formula & symmetry & case & lab value & functional & remark & result \\
\hline
Bi2In2Sb2Te9 & C2/m & - & - & SCAN+rVV10 & - & energy of formation -0.18 eV/atom \\
Zr-Tl-Ga compound ZrTl2Ga & I4/mmm & - & - & hybrid DFT (HSE06) & without LO-TO splitting & top optical phonon 169 cm-1 \\
magnesium beryllium selenide (MgBe3Se4) & P-43m & -3% isotropic strain within the (001) plane & - & B1WC & - & volume 18.3 Å³/atom \\
HfZrTaO6 & I4mm & - & - & optB88-vdW & - & density of states within about 0.2 eV of the Fermi level 0.548 states/eV per atom \\
K5AgO2Se & P4/mmm & - & - & DFT (r2SCAN) & - & shear modulus (Hill average) 11.89 GPa; Young's modulus (Hill average) 31.01 GPa; elastic constant C11 48.98 GPa; elastic constant C12 8.20 GPa; elastic constant C13 15.77 GPa \\
Ag2SnSiTe4 & P1 & uniaxial strain ε = +4.5% along [010] & - & DFT (PBEsol) & - & longest distance from Te to its first shell of neighbours 3.561 Å; mean transverse strain -1.564 % \\
Hg2ZnSSe2 & Cmc21 & - & - & hybrid DFT (HSE06) & - & theoretical smallest direct gap 0.785 eV \\
V3Sb2 & R-3m & - & band gap 0 eV (a metal, no gap) & DFT (PBEsol) & - & theoretical band gap 0.00 eV \\
cadmium mercury zinc telluride (CdHg2ZnTe4) & R3m & - & - & PET-MAD-S 1.6 (machine-learned potential) & - & energy of formation -0.19 eV/atom \\
Li14P2N6O3 & P-3 & -1.2% isotropic strain within the (0001) plane & - & TPSS & - & hole mass (harmonic mean over directions) 2.223 m_e \\
GeBiGaTe4 & - & ultrathin sheet & - & DFT (r2SCAN) & - & lattice constant a 4.207 Å; mean distance to the nearest neighbour 2.918 Å; height between the outermost atoms 10.59 Å \\
Pt-Cu-Sn-Pb compound Pt6Cu8SnPb & P-1 & -0.5% isotropic strain within the (001) plane & - & DFT (PBEsol) & - & volume 14.0 Å³/atom \\